Simulation summary

Cu4ZnCdSn2S8 (#5), biaxially strained by +2% in the (001) plane; DFT (PBEsol); computed band gap 0.0 eV
TiHfMn4 intermetallic (#164); SevenNet-0 (machine-learned potential); ΔE_f -0.3 eV/atom
Sn2HgBi2 (I4/mmm); HSE06 hybrid DFT; computed band gap 0.0 eV
NbMn2Ga intermetallic (#225), spins antiparallel between neighbouring (110) planes; r2SCAN meta-GGA; mean density of states in a window of roughly ±0.4 eV centred on E_F 0.559 states/eV per atom; maximum site-projected spin moment 3.207 Bohr magnetons; energy relative to the FM-initialized state 101.9 meV per Mn atom
C11H20N2S3 (P1); rVV10 (remark: doubtful); conduction-band effective mass 4.80 m0
Al (aluminum) (#225); HSE06 hybrid DFT; Debye temperature derived from elastic moduli 383.8 K; vs measured: Debye temperature 394 K (fcc)
Zr2VS4Te2 (#8); HSE03; maximum site-projected spin moment 1.759 Bohr magnetons
LaIr2AsSi (#107); AM05; volume per atom 18 Å³/atom
tantalum magnesium nitride Ta3MgN (#63); HSE06 hybrid DFT; mean density of states in a window of roughly ±0.2 eV centred on E_F 0.219 states/eV per atom
yttrium iridium oxide Y6IrO12 (#148), +4.5% strain along the [0001] axis, no transverse cell relaxation; optPBE-vdW; net spin moment 0.2 Bohr magnetons per atom
rubidium copper manganese chloride Rb2CuMnCl6 (#164); DFT-LDA; computed band gap 0.0 eV
orthorhombic AgCNS (Pnnm), +3% biaxial strain in the (001) plane; DFT (PBEsol); computed band gap 2.1 eV; vs measured: AgCNS (C2/c): band gap 3.4 eV (powder, nanostructure, diffuse reflectance)
magnesium silver tin selenide MgAg2SnSe4 (#121), under biaxial strain of +1.5% in the (110) plane, other dimensions fixed; mBJ; computed band gap 0.9 eV
WSSe (Pm), +2.25% uniaxial strain along [001]; r²SCAN+D3(BJ); longest S–X distance (X = first-shell neighbor) 2.419 Å
molybdenum chromium silicide Mo4CrSi3 (#140); r2SCAN meta-GGA; lattice parameter a 9.578 Å; unit cell dimension c 4.772 Å; volumetric mass density 7.890 g/cc; mean nearest-neighbour distance 2.485 Å; shortest Cr–X distance (X in the first shell) 2.386 Å; longest Cr–X distance (X = first-shell neighbor) 2.465 Å
Hf3Rh2PdAl3 intermetallic (#189), biaxially strained by -1% in the (0001) plane; r2SCAN meta-GGA; volume per atom 17 Å³/atom